Computed values

| crystal | space group | system | method | remark | result | experimental value |
|---|---|---|---|---|---|---|
| NaCl-type CdS | - | starting from the Pmmn structure | LDA (VWN) | - | calculated band gap 0.00 eV | CdS (P63mc): band gap 2.4 eV (bulk) |
| BN | P6̄m2 | - | rVV10 | - | shear modulus (Hill average) 92.24 GPa; Young's modulus (Hill average) 226.5 GPa; elastic constant C11 858.6 GPa; elastic constant C12 200.4 GPa; elastic constant C13 -1.15 GPa | BN (zincblende, F-43m): shear modulus 399 GPa (single crystal, Brillouin scattering); BN (α, P63/mmc): Young's modulus 33.73 GPa (ceramic, 298 K, hot-pressed, perpendicular to pressing direction) |
| Co₂PtNiGe₈ | C2/m | (001) biaxial strain, ε = +1.6% | LDA | - | density of states within about 0.4 eV of the Fermi level 0.363 states/eV per atom | - |
| HgGa₂S₄ | Ama2 | (001) biaxial strain, ε = +1.2% | r2SCAN | - | volume 23.2 Å³/atom | unstrained HgGa2S4 (I-4): volume 22.21 Å³/atom (diffraction) |
| AgBiGe₂P₄ | I4̄ | (001) biaxial strain, ε = -1% | SevenNet-0 (machine-learned potential) | - | energy relative to the unstrained cell 0.931 meV/atom; mean in-plane stress, positive in tension -0.619 GPa | - |
| cubic BaZrO₃ | - | (111) biaxial strain, ε = +2% | PET-MAD-S 1.6 (machine-learned potential) | - | energy relative to the unstrained cell 10.67 meV/atom; mean in-plane stress, positive in tension 5.635 GPa | - |
| AlVAs2I2 | Amm2 | - | PBE+D3(BJ) | - | formation energy -0.21 eV/atom | - |
| Fe₂CoPt₅Ni₂ | P4mm | (100) biaxial strain, ε = +1% | EAM (force field) | - | energy relative to the unstrained cell 2.198 meV/atom; mean in-plane stress, positive in tension 2.762 GPa | - |
| Ti₂CrN₃ | P3̄m1 | uniaxial [0001] strain of +3% | PBE | - | net magnetic moment 0.39 μB/atom | - |
| Ga₃AlN₂Sb₂ | Cm | - | PET-MAD-S 1.6 (machine-learned potential) | - | volume 18.3 Å³/atom | - |
| SnSi₄C₅ | P3m1 | - | WC | - | calculated smallest direct gap 2.163 eV | - |
| Sr₂PdAu₃Ge₄ | Ibam | ordered Ibam structure with 50% unlike-atom pairs | PET-OMat-S (machine-learned potential) | - | transverse speed of sound in a polycrystal 1.578 km/s; elastic Debye temperature 189.4 K | - |
| Co9Ag | Amm2 | - | PET-OMat-S (machine-learned potential) | without LO-TO splitting | highest zone-center phonon frequency 257 cm-1 | - |
| rhombohedral CrBr₃ | - | (0001) biaxial strain, ε = -1% | rev-vdW-DF2 | - | net magnetic moment 0.75 μB/atom | unstrained CrBr3 (R-3): saturation moment per atom 0.75 μB (extrapolated to 0 K) |
| BaCa₃O₄ | C2/m | same cell size and shape as SrCa₃O₄ | HSE06@PBE | - | calculated smallest direct gap 4.598 eV | - |
| Ni₃Ag₃Sn₂ | Pm | (001) biaxial strain, ε = +2.4% | PBE | - | longest distance from Ni to its first shell of neighbours 3.115 Å; strain normal to the (001) plane -2.459 % | - |
| Sn₂FeTaO₆ | Fm3̄m | - | PBEsol | not the ground state | lattice constant a 7.937 Å; density 7.576 g/cm³; mean distance to the nearest neighbour 2.145 Å | - |
| MgZnTi2O6 | R3 | +0.5% biaxial strain in the (0001) plane | PBE | doubtful | hole mass (harmonic mean over directions) 1.992 m_e | - |
| Cs₂AuMnCl₆ | P3̄m1 | - | PBE | - | net magnetic moment 0.40 μB/atom | - |
| Bi₇AsTe₄ | P3m1 | - | SevenNet-0 (machine-learned potential) | doubtful: it includes the strain energy of another functional's geometry | formation energy -0.10 eV/atom | - |
| GeTiO₄ | Cmmm | - | PBEsol | - | lowest optical phonon at the zone centre (negative if imaginary) 111.0 cm⁻¹ | - |
| rhombohedral BaTiO₃ | R3m | uniaxial [0001] strain of -0.8% | PBEsol | - | volume 12.8 Å³/atom | unstrained BaTiO3 (R3m): volume 12.85 Å³/atom (diffraction) |
| Ti₂TaNbRu₄ | P4/mmm | (001) biaxial strain, ε = +2.4% | PBE | doubtful | energy relative to the unstrained cell 14.78 meV/atom | - |
| In₂TeSe | R3m | - | PBE+D3 | - | bulk modulus 23 GPa | - |
| Co₆Pd | C2/m | (001) biaxial strain, ε = -1.2% | PET-OMat-S (machine-learned potential) | - | volume 11.4 Å³/atom | - |
| Os | P63/mmc | +1% uniaxial strain along [11-20] | PBEsol | - | density of states within about 0.2 eV of the Fermi level 0.577 states/eV per atom; mean Fermi velocity 7.915 10⁵ m/s; energy relative to the unstrained cell 2.715 meV/atom; uniaxial stress, positive in tension 6.355 GPa | - |
| Al₃As₂Sb | P3m1 | (112̄0) biaxial strain, ε = -1.5% | PBEsol | - | calculated band gap 0.56 eV | - |
| CdHgIn₂Al₂O₈ | Pm | (001) biaxial strain, ε = -0.8% | PBE | - | energy relative to the unstrained cell 1.181 meV/atom; mean in-plane stress, positive in tension -1.728 GPa | - |
| InAl₃As₄ | Cm | uniaxial [001] strain of -1% | PBEsol | - | volume 24.0 Å³/atom | - |
| HfTaTi₂O₈ | Pmmm | - | PET-OMat-S (machine-learned potential) | - | volume 11.6 Å³/atom | - |
| TiOF₂ | P4/mmm | P = 1.5 GPa | HSE06 | - | calculated band gap 3.82 eV | TiOF2 (cubic, Pm-3m) at ambient pressure: band gap 2.97 eV (powder, UV-Vis diffuse reflectance) |
| MnFe₂Ni₅ | C222 | (001) biaxial strain, ε = +1% | MEAM (force field) | - | volume 11.6 Å³/atom | - |